Computed values

Formula  Space group  Case  Theory  Volume [Å³/atom]  measured
ordered WS0.5Se1.5  No. 187  -1% uniaxial strain along [11-20]  GFN1-xTB (tight binding)  18.2  -
low clinoenstatite MgSiO3  -  -  PET-OMat-S (machine-learned potential)  10.8  volume = 10.61 Å³/atom (diffraction)
rocksalt TiN  No. 225  -  DFT-PBE  9.6  volume = 9.49 Å³/atom (diffraction)
ordered Si0.5Ge0.5O2  No. 1  at 2 GPa  DFT-PBEsol  15.9  -
SrLaAlO4  No. 107  -  SevenNet-l3i5 (machine-learned potential)  12.9  -
ZnSnO3  No. 155  at 5 GPa  DFT-PBEsol  11.1  -
BaSrTi2O6  No. 225  -  DFT (LDA)  11.9  -
Sc2O3  R-3c  -2% uniaxial strain along [1-100]  rev-vdW-DF2  11.7  unstrained Sc2O3 (Ia-3): volume = 11.80 Å³/atom (diffraction)